DFT results

GW (G0W0@PBE) run on ordered W0.25Mo0.75S2 (#187), uniaxial strain ε = +1.5% along [11-20] finished: theoretical bandgap = 1.3 eV
DFT-HSE06 run on BN, freestanding sheet finished: theoretical bandgap = 5.6 eV
DFT (LDA) run on Al3PAs2 (I-4m2), +1.5% uniaxial strain along [100] finished: theoretical bandgap = 1.2 eV
GW (G0W0@PBE) run on fluorite-type SrCl2 finished: theoretical bandgap = 7.7 eV; vs experiment: band gap = 7.5 eV (Cl K and L2)
DFT-PBEsol run on FeNiB2 (#38), [001], [010] shear strain component = +0.75% finished: theoretical bandgap = 0.0 eV
DFT-PBEsol run on IrCo3Si8 (#166), 7.5 GPa finished: theoretical bandgap = 0.0 eV
DFT-HSE06 run on HfZrS2Se2 (Cm), +0.75% uniaxial strain along [001] finished: theoretical bandgap = 1.2 eV
PBE+D3(BJ) run on 1T-HfSe2 (P-3m1), +1% biaxial strain in the (0001) plane finished: theoretical bandgap = 0.3 eV; vs experiment: unstrained HfSe2 (P-3m1): band gap = 1.13 eV
RPBE run on Heusler LiAg2In (#225), uniaxial strain ε = -1% along [111] finished: theoretical bandgap = 0.0 eV
DFT (LDA) run on ordered Sn0.5Ge0.5 (#156) finished: theoretical bandgap = 0.0 eV
r2SCAN+rVV10 run on ordered Cd0.5Hg0.5Se (#115), -1.5% isotropic strain within the (001) plane (remark: doubtful: so small a gap may close between the k-points) finished: theoretical bandgap = 0.1 eV
DFT-r2SCAN run on ordered Sn0.25Si0.25Ge0.5 (#115) (remark: doubtful: the gap is so narrow that the bands may be crossed or inverted) finished: theoretical bandgap = 0.1 eV
DFT-r2SCAN run on ordered Cd0.5Zn0.5S (#156), -1.5% isotropic strain within the (0001) plane finished: theoretical bandgap = 1.8 eV
PBE+D3(BJ) run on VSnS4 (#10), +1.5% isotropic strain within the (100) plane (remark: not the ground state) finished: theoretical bandgap = 0.0 eV
DFT-PBEsol run on Si3CSn2 (#156), 8 GPa finished: theoretical bandgap = 0.0 eV
HSE06@PBE run on Ba2ZnBi2 (#72) finished: theoretical bandgap = 0.5 eV